Simulation summary

Calculations on the neutral O self-interstitial in SnSiO4 (Cmmm, no. 65) (relative to the pure elements, supercell of 24 atoms) with GGA-PBEsol yield an E_form of 1.74 eV.
Calculations on a slab cut parallel to the (010) plane of MgZn3O4 (~8 Å thick ({110} of the parent tetragonal lattice), outermost Zn replaced by Cu) with GGA-PBE yield a theoretical Eg of 0.00 eV.
With r2SCAN+D3(BJ), we obtain for a 2D form of InGaSeTe (P3m1, no. 156) (4-layer) (remark: doubtful) an electron affinity (EA) of 4.14 eV.
As measured, bulk BaSe (NaCl structure, Fm-3m) has a smallest direct gap of 3.66 eV (2 K, at X). Calculations on the (001) facet of rock-salt barium selenide (Fm-3m, no. 225) (13.1 Å thick film) with PBEsol+SOC yield a theoretical lowest direct band-gap energy E_dir of 1.611 eV.
With SevenNet-0 (machine-learned potential), we obtain for Pt2GeSi (P2_1/m, no. 11) a bulk modulus B of 120 GPa.
Calculations on the (110) facet of LuReNiAl (F-43m, no. 216) (6.7 Å thick film) with vdW-DF (remark: doubtful: it includes the strain energy of another functional's geometry) yield a surface energy of 1.39 J m⁻².
Calculations on the (11-20) facet of Cd2ZnTe3 (P3m1, no. 156) (9.2 Å thick film) with DFT-LDA yield an electron affinity (EA) of 4.14 eV.
In experiments on Bi2Se3 (tetradymite-type, 6 quintuple layers, R-3m), the optical gap is 0.5 eV (few layers, film, 6 layers, optical absorption). With HSE06@PBE, we obtain for a sheet of rhombohedral Bi2Se3 (R-3m) (3 layers) a theoretical lowest direct band-gap energy E_dir of 0.711 eV.
With PET-OMat-S (machine-learned potential), we obtain for the (11-20) facet of MoRu (P-6m2, no. 187) (6.8 Å thick film) a surface energy of 2.58 J m⁻².
With PET-OMat-S (machine-learned potential), we obtain for a neutral Al vacancy in RhCuAl4 (I422, no. 97) (relative to the pure elements, supercell of 24 atoms) an E_form of 1.41 eV.
With GGA-PBEsol, we obtain for ZrTiSi4 (Amm2, no. 38) a lattice parameter a of 3.605 Å, a unit-cell parameter b of 3.592 Å, a unit-cell edge length c of 14.02 Å, a density ρ of 4.600 g/cm^3, an average nearest-neighbor distance of 2.526 Å and a shortest interatomic distance of 2.400 Å.
Calculations on a slab cut parallel to the (11-20) plane of Ga2PSb (~8 Å slab cut parallel to {110} of the cubic parent structure, with Bi occupying the outermost Sb sites) with GGA-PBE yield an electron affinity (EA) of 3.74 eV.
With r²SCAN, we obtain for the (100) surface of KAuS (Cmcm) (6.3 Å film) a theoretical lowest direct band-gap energy E_dir of 2.489 eV.
With GGA-PBE, we obtain for the (10-10) facet of CoFe (R-3m, no. 166) (3.6 Å thick film) (remark: doubtful: it includes the strain energy of another functional's geometry) a surface energy of 2.72 J m⁻².
With GGA-PBE, we obtain for TiNiGe2 (Pmn21) an electronic density of states near the Fermi level (within about 0.2 eV) of 0.415 states/eV per atom.
With WC, we obtain for a slab cut parallel to the (0001) plane of cobalt (around 14 angstroms thick, outermost cobalt swapped out for iridium) a work function of 5.66 eV.